Simulation summary

[LDA] ZnGaAsS (space group R3m, no. 160), biaxially strained by +0.75% in the (0001) plane: volume per atom = 20.7 Å³ per atom
[MACE-MPA-0 (machine-learned potential)] Cs4RbAgO2Te (space group P4/mmm, no. 123): heat of formation = -1.02 eV/atom
[LDA] cobalt digermanide (space group Pnnm, no. 58), at the lattice parameters of IrGe2: net magnetic moment μ = 0.00 μB/atom
[PBEsol] tetragonal barium dioxide (space group I4/mmm, no. 139), -2% uniaxial deformation along [100] (remark: without LO-TO splitting): highest optical phonon frequency at Γ = 919 cm⁻¹; vs measured: unstrained BaO2 (I4/mmm): highest zone-centre phonon 843 cm⁻¹ (powder, Raman)
[r2SCAN] MgAgAs-type ErPdSb: net magnetic moment μ = 0.97 μB/atom
[Tersoff (force field)] GeSi3 (space group P2/m), -1% biaxial strain in the (010) plane: volume per atom = 20.4 Å³ per atom
[PBEsol] Sr2PdSe (space group R-3m, no. 166) (remark: without LO-TO splitting): highest optical phonon frequency at Γ = 159 cm⁻¹
[PBEsol] Ba2SrSeO6 (space group Fm-3m, no. 225): heat of formation = -2.25 eV/atom
[TPSS] Ga2Sc2BN5 (space group Imm2), on the lattice of Ga2Al2BN5: theoretical VBM–CBM gap = 2.10 eV
[WC] TaHfWMo (space group F-43m, no. 216): electronic density of states near the Fermi level (within about 0.2 eV) = 1.160 states/eV per atom, mean Fermi speed = 5.511 10⁵ m/s
[HSE06] Sn2Si3C3 (space group Pm, no. 6), biaxially strained by +0.5% in the (100) plane: electronic density of states near the Fermi level (within about 0.2 eV) = 0.157 states/eV per atom, elastic strain energy = 0.492 meV atom⁻¹, mean in-plane stress (negative in compression) = 1.111 GPa
[HSE03] Zr4N2AsSb (space group P-6m2, no. 187): theoretical VBM–CBM gap = 0.00 eV
[r2SCAN] PtMo2S3Se3 (space group P3m1, no. 156): electronic density of states near the Fermi level (within about 0.2 eV) = 0.249 states/eV per atom
[PBEsol] Sc2SeS (space group R-3m): lowest zone-center optical phonon frequency (negative if imaginary) = 171.4 cm⁻¹, phonon-limited in-plane resistivity ρab at room temperature = 28.55 μΩ·cm, 300 K lattice-scattering resistivity along c = 69.73 μΩ·cm, λep = 0.432, 300 K electron mean free path = 4.685 nm
[PBEsol] LiSn2Br5 (space group P1, no. 1): electron effective mass m* = 0.39 mₑ
[vdW-DF2] CaAg2Se2 (space group P-3m1, no. 164): elastic-constant Debye temperature TD = 206.9 K